Computed values

Compound & Symmetry & Case & experiment & Functional & Remark & Result \\
\hline
sodium octafluoroprotactinate(V) (Na$_{3}$PaF$_{8}$) & #139 & uniaxial ε_[001] = +2.4%, ε$_{⊥}$ = 0 & - & PBEsol & doubtful & hole mass (harmonic mean over directions) 3.106 m_e \\
WNbO$_{4}$ & #65 & - & - & PBEsol & - & bulk modulus 279 GPa \\
Sn$_{2}$GeSi & #156 & under biaxial strain of +1.5% in the (0001) plane, other dimensions fixed & - & LAK & - & theoretical band gap 0.00 eV \\
BiSbTe$_{3}$ & #160 & - & - & vdW-DF-C09 & - & volume 33.6 Å³ per atom \\
ZnCdMg4O6 & Cm & - & - & PBE & - & volume 13.5 Å³ per atom \\
Ti$_{2}$Nb$_{2}$CoRu$_{3}$ & #69 & biaxially strained by -2.25% in the (100) plane & - & PBE & doubtful & density of states within about 0.2 eV of the Fermi level 1.099 states/eV per atom \\
rutile SnO2 & P42/mnm & +3% uniaxial strain along [001], other dimensions held & - & LDA & - & hole mass (harmonic mean over directions) 1.409 m_e; energy relative to the unstrained cell 12.98 meV/atom; uniaxial stress, positive in tension 10.96 GPa \\
MoCoNiSi$_{3}$ & #160 & biaxially strained by +1.6% in the (0001) plane & - & PBE & - & theoretical band gap 0.00 eV \\
HfOS & P213 & - & - & optB88-vdW & - & shear modulus (Hill average) 59.84 GPa; Young's modulus (Hill average) 158.2 GPa; elastic constant C11 225.1 GPa; elastic constant C12 108.9 GPa; elastic constant C44 61.04 GPa \\
In$_{2}$TeP & #74 & at 4 GPa & - & PBE+D3(BJ) & - & volume 23.6 Å³ per atom \\
BaPbTi$_{2}$O$_{6}$ & #123 & at 15 GPa & - & optB88-vdW & - & volume 11.8 Å³ per atom \\
Ge$_{5}$Si$_{9}$ & #5 & - & - & GFN1-xTB (tight binding) & - & volume 22.8 Å³ per atom \\
GeSi2O6 & C2 & +0.8% biaxial strain in the (001) plane & - & PBEsol & - & electron effective mass 0.54 electron masses \\
WPd$_{2}$NiSi$_{2}$ & #156 & - & - & PET-OMat-S (machine-learned potential) & - & bulk modulus 181 GPa \\
LaYAl$_{2}$O$_{6}$ & #121 & +1.2% [110] uniaxial strain & - & PBEsol & - & energy relative to the unstrained cell 1.141 meV/atom; uniaxial stress, positive in tension 2.968 GPa \\
digallium tritelluride (Ga$_{2}$Te$_{3}$) & - & 2D sheet & - & r2SCAN & - & formation energy -0.19 eV per atom \\
CaSnO3 & R3m & - & - & WC & - & theoretical smallest direct gap 2.787 eV \\
Ti5Nb & Pmmm & - & - & PBE & - & volume 17.4 Å³ per atom \\
SnGeSi$_{6}$ & #8 & biaxially strained by +1.6% in the (010) plane & - & PBE & - & energy relative to the unstrained cell 5.956 meV/atom; mean in-plane stress, positive in tension 2.635 GPa \\
BTO (BaTiO$_{3}$) & #38 & biaxially strained by -4.5% in the (010) plane & unstrained BaTiO3 (Amm2): highest zone-centre phonon = 532 cm⁻¹ (Raman scattering) & PBE & without LO-TO splitting & highest zone-center phonon 541 cm⁻¹ \\
Li$_{5}$PS$_{4}$Cl$_{2}$ & #38 & +1.5% [010] uniaxial strain & - & r2SCAN & - & volume 18.5 Å³ per atom \\
ruthenium diarsenide (RuAs$_{2}$) & #58 & in the unit cell of FeAs$_{2}$ & unstrained RuAs2 (Pnnm): band gap = 0.69 eV (powder, temperature-dependent resistivity) & HSEsol & - & theoretical band gap 0.86 eV \\
K2AgGaCl6 & Fm-3m & - & - & PBE+D4 & doubtful: it includes the strain energy of another functional's geometry & formation energy -1.43 eV per atom \\
auric oxide (Au$_{2}$O$_{3}$) & #43 & - & formation enthalpy = -13 kJ/mol & SevenNet-0 (machine-learned potential) & - & formation energy -0.07 eV per atom \\
MgTiS$_{3}$ & #1 & [100], [010] shear strain component = +0.75% & - & HSE06 & doubtful: the differences between the cells may be largely numerical noise or rounding & theoretical band gap 0.94 eV \\
Zr$_{2}$S$_{3}$Te & #156 & - & - & LDA & doubtful: it includes the strain energy of another functional's geometry & formation energy -1.34 eV per atom \\
PdFe$_{2}$Co & #156 & - & - & r2SCAN+rVV10 & - & volume 12.6 Å³ per atom \\
ScPb$_{2}$AsO$_{6}$ & #44 & - & - & PBE & - & volume 12.7 Å³ per atom \\
Ga$_{3}$AlN$_{4}$ & #6 & at 5 GPa & Al0.25Ga0.75N (alloy, amorphous): optical gap = 4.1 eV (film, from transmission cutoff near 300 nm, UV-visible transmission) & HSE06@PBE & - & theoretical band gap 3.95 eV \\
Mg$_{2}$YPO$_{6}$ & #9 & - & - & MACE-MPA-0 (machine-learned potential) & - & bulk modulus 104 GPa \\
Pt$_{8}$In$_{2}$Te & #123 & under biaxial strain of -4.5% in the (001) plane, other dimensions fixed & - & PBEsol & - & mean distance to the nearest neighbour 2.661 Å; shortest distance from Pt to its first shell of neighbours 2.602 Å; longest distance from Pt to its first shell of neighbours 2.785 Å \\
W$_{3}$Re & #71 & +3% [001] uniaxial strain & - & LDA & - & density of states within about 0.2 eV of the Fermi level 0.656 states/eV per atom; mean Fermi velocity 6.125 10⁵ m/s \\